With HSE06@PBE, we obtain for TlGaSe₂ (thallium gallium diselenide) [I222] (+3% uniaxial strain along [010]) a calculated smallest direct gap of 1.092 eV. Calculations on BaTiO3 [Amm2] with LDA yield a calculated smallest direct gap of 2.446 eV. When BaTiO3 (P4mm) is measured, the smallest direct gap is 3.05 eV (298 K, optical absorption). Calculations on InAl₂P₃ [I4̄m2] with PBE yield a calculated smallest direct gap of 1.798 eV. Calculations on manganese aluminate spinel [Fd3̄m] (-1.6% biaxial strain in the (001) plane) with PBEsol yield a calculated smallest direct gap of 2.286 eV. Calculations on In₂Ga₂PSbAs₂ [C2] (at 4 GPa) with HSEsol yield a calculated smallest direct gap of 0.894 eV. Calculations on ordered ZnS₀.₅Se₀.₅ [P3m1] (+1% biaxial strain in the (0001) plane) with PBEsol yield a calculated smallest direct gap of 1.280 eV. With r²SCAN0, we obtain for rutile NiF2 [P42/mnm] a calculated smallest direct gap of 7.904 eV and a largest spin moment on one atom of 1.817 μB. When NiF2 (P42/mnm) is measured, the band gap is 9.0 eV and the ordered moment is 2 μB (rutile, for Ni). With GLLB-SC, we obtain for B3 silver chloride (+3% uniaxial strain along [110]) a calculated smallest direct gap of 3.095 eV. Experiment gives unstrained AgCl (Fm-3m) a smallest direct gap of 5.1 eV (roughly, at an unstated temperature, from the absorption edge).